Calculations on ZrTi2Si3 [I4/mmm, No. 139] with SevenNet-l3i5 (machine-learned potential) yield a stiffness matrix element C44 of 36.83 GPa, a Hill-averaged Poisson ratio of 0.330, a speed of sound (longitudinal, polycrystalline) of 6.410 km/s, a transverse wave speed c_T in a polycrystalline solid of 3.232 km/s and a θ_D from the mean sound velocity of 415.6 K.

Calculations on GaAl5P5Sb [P3m1, No. 156] with PET-OMat-S (machine-learned potential) yield a ΔE_f of -0.5 eV/atom.

With PBEsol, we obtain for MgCd3Te4 [Fmm2] a theoretical VBM–CBM gap of 1.1 eV.

Calculations on Au8Ag [I4/mmm] with PBEsol yield a theoretical density of 18.22 g/cm³, a mean nearest-neighbor separation of 2.811 Å, a length of lattice vector a of 10.16 Å, a c of 2.974 Å and an average Au-site bond length (10 nearest neighbors) of 2.850 Å.

With LDA, we obtain for Pt3Al [Pm-3m] (-1% biaxial strain in the (111) plane) a D(E) averaged from about 0.2 eV below to about 0.2 eV above E_F of 0.658 states/eV per atom and a mean Fermi velocity ⟨v_F⟩ of 3.875 10⁵ m/s.

Calculations on MnFe4Co2Pd [I4/mmm, No. 139] with PBEsol+DMFT yield a largest long-lived d-shell local moment in the paramagnetic state of 2.882 μ_B and an instantaneous d-shell moment (maximum over sites) of 3.248 μ_B.

With MACE-MPA-0 (machine-learned potential), we obtain for AgCuBi2O2Se2 [P-4m2, No. 115] an average volume per atom of 19 Å³/atom.

Calculations on B7AlAs2Sb6 [Pm, No. 6] with r2SCAN yield a theoretical density of 5.573 g/cm³, a mean nearest-neighbor separation of 2.228 Å, a length of lattice vector a of 7.492 Å, a b lattice parameter of 3.708 Å, a c of 10.54 Å and an angle β between the conventional lattice vectors a and c of 90.13 degrees.

Calculations on B2 RhMn with HSE06 yield a theoretical VBM–CBM gap of 0.0 eV.

Calculations on SnCdSSe [P2/m, No. 10] (constrained to the SnGeSSe lattice) with HSE06 yield a theoretical VBM–CBM gap of 0.3 eV.

Calculations on O [Cmme] with r2SCAN+D3(BJ) (remark: doubtful) yield a hole effective mass m_h* harmonically averaged over directions of 1.783 m0.

With WC, we obtain for BaSbAs2 [C2/m, No. 12] (pressure: 1 GPa) a theoretical VBM–CBM gap of 0.0 eV.

With r2SCAN, we obtain for C14H18Br2At2N2 [P-1, No. 2] (pressure: 3 GPa) (remark: doubtful) a hole effective mass m_h* harmonically averaged over directions of 1.420 m0.

With DSH, we obtain for Mg2SnSiN4 [I-42m] (+1% uniaxial strain along [001], other dimensions held) a strong-absorption onset (α = 10 μm⁻¹) of 4.681 eV, a spectral reflectance at 589 nm of 13.12 %, a refractive index n (λ = 589 nm) of 2.136, an optical extinction coefficient at a wavelength of 589 nm of 0.000, a refractive index n (λ = 193 nm) of 2.783 and an optical extinction coefficient at a wavelength of 193 nm of 0.849.

With LDA (VWN), we obtain for MoRh6Ga [P4/mmm, No. 123] a D(E) averaged from about 0.2 eV below to about 0.2 eV above E_F of 0.698 states/eV per atom.

Calculations on Ga3AlN2As2 [Pm] (+1% biaxial strain in the (001) plane) with MS0 yield a theoretical VBM–CBM gap of 0.0 eV.

Calculations on NbAg8 [I4/mmm, No. 139] with SevenNet-0 (machine-learned potential) yield a ΔE_f of 0.1 eV/atom.

With LDA, we obtain for VPt3 [Pm-3m] (remark: doubtful: the run may have ended in a false, metastable or unconverged electronic or spin state) a net magnetic moment μ of 0.0 μ_B/atom. As measured, it has a saturation moment per atom of 0.025 μB (4.2 K, high-field magnetization to 150 kOe).

Calculations on NbSnS2Se2 [P-3m1, No. 164] with LDA+SOC yield a D(E) averaged from about 0.2 eV below to about 0.2 eV above E_F of 0.410 states/eV per atom.

Calculations on Hf5Pb [Cmmm, No. 65] with PET-MAD-S 1.6 (machine-learned potential) yield an average volume per atom of 22 Å³/atom.

Calculations on K2MnF4 [Fmmm] (on the lattice of Rb2MnF4) with mBJ yield a net magnetic moment μ of 0.0 μ_B/atom.

With r2SCAN+rVV10, we obtain for YCuC [P42/mmc] a ΔE_f of -0.3 eV/atom.

Calculations on GdY2Ag3In3 [Amm2, No. 38] (ε_biax = +0.5% in the (001) plane) with PBEsol yield an average volume per atom of 23 Å³/atom.

Calculations on MoAg2 [Cmcm, No. 63] with PET-OMat-S (machine-learned potential) yield an average volume per atom of 17 Å³/atom.

With r2SCAN, we obtain for Zr3Co2Cu [P4/mmm, No. 123] (ε_biax = +1% in the (001) plane) an average volume per atom of 16 Å³/atom.

Calculations on Nb3GaC2 [P6_3/mmc, No. 194] with r2SCAN yield a ΔE_f of -0.7 eV/atom.

With PBEsol, we obtain for FeNO4 [C2, No. 5] (remark: doubtful) a hole effective mass m_h* harmonically averaged over directions of 4.191 m0.

With BEEF-vdW, we obtain for Al2Ga2SSe5 [P-3m1, No. 164] a D(E) averaged from about 0.2 eV below to about 0.2 eV above E_F of 0.126 states/eV per atom.

Calculations on LaSb2O4Cl [P4/mmm, No. 123] with r2SCAN yield a stiffness matrix element C13 of 33.53 GPa, a stiffness matrix element C33 of 97.21 GPa, a stiffness matrix element C44 of 9.71 GPa and a Hill-averaged Poisson ratio of 0.327.

With MS-B86bl, we obtain for CoPd4Ga5 [P4/mmm, No. 123] (remark: doubtful: it includes the strain energy of another functional's geometry) a ΔE_f of -0.6 eV/atom.

Calculations on Ti2Cl3Br3 [Amm2] (+1.5% biaxial strain in the (010) plane) with rev-vdW-DF2 yield a strain energy per atom of 1.205 meV per atom and a mean in-plane stress σ_∥ (positive = tensile) of 0.771 GPa.

With rev-vdW-DF2, we obtain for SbSiSe [P4/nmm] a ΔE_f of 0.2 eV/atom.